We ran PET-OMat-S (machine-learned potential) on Pt3Cu (space group P4/mmm) and found that its atomic volume is 14.7 Å³ per atom.
We ran r²SCAN+SOC on trigonal V4Ta2C3 (space group P3m1, trigonal) and found that its atomic volume is 11.8 Å³ per atom.
When orthorhombic Pb3O4 (space group Pbam, orthorhombic) (+1.5% isotropic strain within the (100) plane) is calculated with r2SCAN meta-GGA, the atomic volume is 17.4 Å³ per atom. In experiments on unstrained Pb3O4 (P42/mbc), the volume is 18.20 Å³/atom (293 K, diffraction).
We ran r2SCAN meta-GGA on hexagonal Sc2Te (space group P63/mmc, hexagonal) and found that its atomic volume is 26.4 Å³ per atom.
We ran r2SCAN meta-GGA on trigonal SiS2 (space group P3221, trigonal) (at 3 GPa) and found that its atomic volume is 20.2 Å³ per atom. As measured, SiS2 (I-42d) at ambient pressure has a volume of 21.34 Å³/atom (diffraction).
We ran r2SCAN meta-GGA on Zr5Ru3 (space group P4/mmm) and found that its atomic volume is 18.6 Å³ per atom.
We ran optB86b-vdW on Ti2PtPd (space group P4/mmm) and found that its atomic volume is 15.2 Å³ per atom.
When monoclinic Cu10PtCo (space group C2/m, monoclinic) (at 1.5 GPa) is calculated with r2SCAN meta-GGA, the atomic volume is 11.8 Å³ per atom.
When monoclinic HgSn2Pb2S5 (space group Cm, monoclinic) (+1.5% isotropic strain within the (010) plane) is calculated with HSE06 hybrid DFT, the atomic volume is 26.6 Å³ per atom.
When ZrP (space group Fm-3m) is calculated with PET-MAD-S 1.6 (machine-learned potential), the atomic volume is 18.6 Å³ per atom. As measured, it has a volume of 18.30 Å³/atom (diffraction).
When rhombohedral Al2MgO4 (space group R3m, rhombohedral) is calculated with GAM, the atomic volume is 9.7 Å³ per atom. As measured, Al2MgO4 (Fd-3m) has a volume of 9.45 Å³/atom (diffraction).
When monoclinic CuRhTi (space group C2/c, monoclinic) (+1.5% isotropic strain within the (010) plane) is calculated with MACE-MPA-0 (machine-learned potential), the atomic volume is 14.4 Å³ per atom.
We ran HSE06 hybrid DFT on K2BaMo2O8 (space group R-3m) and found that its atomic volume is 17.6 Å³ per atom.
We ran r²SCAN+rVV10 on cubic TaTiBa2O6 (space group Fm-3m, cubic) and found that its atomic volume is 13.2 Å³ per atom.
We ran GGA-PBEsol on rhombohedral Ga2In3P3As2 (space group R3m, rhombohedral) and found that its atomic volume is 24.3 Å³ per atom.
When tetragonal V3S2 (space group I4/mmm, tetragonal) (at 6 GPa) is calculated with rVV10, the atomic volume is 14.1 Å³ per atom.